Simulation summary

In the lab, Ru (P63/mmc) shows a volume of 13.55 Å³/atom (diffraction). With PBE, we obtain for ruthenium in #225 an average volume per atom of 14 Å³/atom.

Experiment gives Ga (Cmce) a = 4.511, b = 7.645, c = 4.517 Å (diffraction, on the paper's own axes). Calculations on α-gallium with PBEsol (remark: doubtful: the k-mesh, or the interpolation on it, may be too coarse) yield an a of 4.527 Å, a cell parameter along the b axis of 7.579 Å and a lattice parameter c of 4.451 Å.

Calculations on GaHSnSr in #156 (+4.5% axial strain in the [0001] direction) with HSE06@PBE yield a calculated bandgap energy of 0.9 eV.

Calculations on Si3Sn in #160 (in the unit cell of GeSi3) with r²SCAN yield a mean nearest-neighbour distance of 2.320 Å and an average of the 4 shortest interatomic distances from the Sn site of 2.450 Å.

Calculations on CsCl-type YZn (+2% (001) biaxial strain) with PBEsol (remark: doubtful) yield an out-of-plane strain normal to (001) of -2.023 %.

Calculations on AlNaSi in #129 (-1% (001) biaxial strain) with SevenNet-0 (machine-learned potential) yield an E_strained − E_unstrained of 0.842 meV atom⁻¹ and a mean biaxial stress (tension positive) of -0.645 GPa.

With LDA, we obtain for IrRu in #123 (in the unit cell of NbIr) a lowest zone-center optical phonon frequency (negative if imaginary) of 89.39 cm^-1.

With r2SCAN+rVV10, we obtain for SiY2 in #166 an average volume per atom of 30 Å³/atom.

With r²SCAN, we obtain for zinc-blende aluminum phosphide in #216 (-1% axial strain in the [111] direction) an average volume per atom of 20 Å³/atom.

With r²SCAN, we obtain for ZrNb2C3 in P-3m1 an electronic DOS in a window of about ±0.2 eV centered on the Fermi energy of 0.292 states/eV per atom, a free-carrier plasma energy averaged over all directions of 5.387 eV, an in-plane Drude plasma frequency of 5.532 eV, a c-axis Drude plasma frequency of 5.084 eV, a ρ_0λ averaged over transport directions of 12.11 10⁻¹⁶ Ω m² and an in-plane ρ_0 × λ (⊥ c) of 11.58 10⁻¹⁶ Ω m².

With PBEsol, we obtain for antifluorite Rb2Te in Fm-3m (-1% uniaxial strain along [001]) a longitudinal sound speed in the polycrystalline material of 2.490 km/s, an isotropic aggregate V_S of 1.309 km/s and a θ_D from elastic constants of 118.5 K.

With PBE+D3(BJ), we obtain for AuIn2 in #225 ((001) in-plane biaxial strain of +1.6%, no out-of-plane cell relaxation) an electronic DOS in a window of about ±0.2 eV centered on the Fermi energy of 0.350 states/eV per atom and an average Fermi velocity of 11.41 10⁵ m/s.

Calculations on AlBaGeH in #156 ((0001) in-plane biaxial strain of +2%, no out-of-plane cell relaxation) with BLYP yield a calculated smallest valence-to-conduction band gap at the same k-point of 0.705 eV.

Experimentally, K2S (Fm-3m) has a volume of 33.65 Å³/atom (diffraction). Calculations on K2S in Fm-3m with PBE+D3(BJ) yield an average volume per atom of 33 Å³/atom.

With LDA, we obtain for Ti2AgAl in I4/mmm (on the lattice of Ti2CuAl) an electronic DOS in a window of about ±0.2 eV centered on the Fermi energy of 1.145 states/eV per atom, an average Fermi velocity of 3.278 10⁵ m/s and a highest spin magnetic moment among all atomic sites of 0.000 μB.

With PBEsol, we obtain for CN2NbZr2 in #156 an in-plane ρ_0 × λ (⊥ c) of 8.885 10⁻¹⁶ Ω m², a c-axis resistivity scaling figure of merit (ρ_0λ) of 10.47 10⁻¹⁶ Ω m², a VRH Poisson's ratio of 0.239, a longitudinal sound speed in the polycrystalline material of 8.247 km/s, an isotropic aggregate V_S of 4.832 km/s and a θ_D from elastic constants of 704.8 K.

Calculations on As2OSi2 in #36 with revPBE yield an effective mass of electrons of 0.38 m0.

In the lab, ZnS (F-43m) shows a volume of 19.78 Å³/atom (diffraction). Calculations on zinc-blende ZnS with r²SCAN yield an average volume per atom of 20 Å³/atom.

With PBEsol, we obtain for C2HfNb in #123 (in the unit cell of TaNbC2) an electronic DOS in a window of about ±0.2 eV centered on the Fermi energy of 0.284 states/eV per atom and an average Fermi velocity of 7.282 10⁵ m/s.

With MACE-MPA-0 (machine-learned potential), we obtain for AuCdSn in #194 an E_f of 0.0 eV/atom.

Experiment gives PtZn (P4/mmm) a volume of 14.40 Å³/atom (diffraction). Calculations on L10 PtZn with PBEsol yield an average volume per atom of 14 Å³/atom.

With GW (G₀W₀@PBE), we obtain for AlBAs2 in P-4m2 a calculated smallest valence-to-conduction band gap at the same k-point of 1.331 eV.

Calculations on γ-titanium aluminide (at 8 GPa) with PBE yield an electronic DOS in a window of about ±0.2 eV centered on the Fermi energy of 0.861 states/eV per atom, an average Fermi velocity of 3.823 10⁵ m/s, a free-carrier plasma energy averaged over all directions of 5.136 eV, an in-plane Drude plasma frequency of 5.302 eV, a c-axis Drude plasma frequency of 4.787 eV and a ρ_0λ averaged over transport directions of 8.264 10⁻¹⁶ Ω m².

Calculations on L12 Au3Pd in Pm-3m with r²SCAN yield a calculated bandgap energy of 0.0 eV.

Experimentally, KTaO3 (Pm-3m) has a volume of 12.69 Å³/atom (298 K, diffraction). Calculations on perovskite potassium tantalate with rev-vdW-DF2 yield an average volume per atom of 13 Å³/atom.

Experimentally, HfW2 (Fd-3m) has a volume of 18.16 Å³/atom (diffraction). With PBEsol, we obtain for C15 HfW2 in #227 an average volume per atom of 18 Å³/atom.

With LDA, we obtain for LaRhSi3 in I4mm an E_f of -0.9 eV/atom.

With MACE-MPA-0 (machine-learned potential), we obtain for CaSTe4 in #63 an average volume per atom of 37 Å³/atom.

With PBEsol, we obtain for BeS2Zn in #115 (-3.6% axial strain in the [001] direction) an average volume per atom of 16 Å³/atom.

With MS2, we obtain for N2NaTa in #166 a calculated smallest valence-to-conduction band gap at the same k-point of 2.049 eV.

As measured, unstrained InP (cubic (-43m), F-43m) has a band gap of 1.35 eV. Calculations on cubic indium phosphide in #216 (+1% (111) biaxial strain) with GW (G₀W₀@PBE) yield a calculated smallest valence-to-conduction band gap at the same k-point of 1.122 eV.

As measured, Si (4-layer polytype, P63/mmc) at ambient pressure has a highest zone-centre phonon of 516 cm⁻¹ (powder, Raman at room temperature). With PBEsol, we obtain for hexagonal diamond silicon in #194 (at 4 GPa) (remark: without LO-TO splitting) an ω_max(Γ) of 524 cm^-1.